First-principles data

Within optB88-vdW, HfTiSe4 [P-3m1] (remark: doubtful: it includes the strain energy of another functional's geometry) is found to have an energy of formation of -1.3 eV/atom.

Within PBEsol, In<sub>4</sub>AlP<sub>4</sub>As [No. 44] (on the lattice of Ga4AlP4As) is found to have a mean distance to the nearest neighbour of 2.356 Å and a mean distance from the In site to its 4 nearest neighbours of 2.401 Å.

Experiment gives Ge (Fd-3m) a highest zone-centre phonon of 301 cm⁻¹ (Raman spectroscopy). diamond-cubic Ge [No. 227] was studied in PBE (remark: without LO-TO splitting), where its top optical phonon equals 277 cm-1.

LaLuF6 [P2/m] was studied in PBE, where its shear modulus (Hill average) equals 30.41 GPa and its Young's modulus (Hill average) equals 80.17 GPa.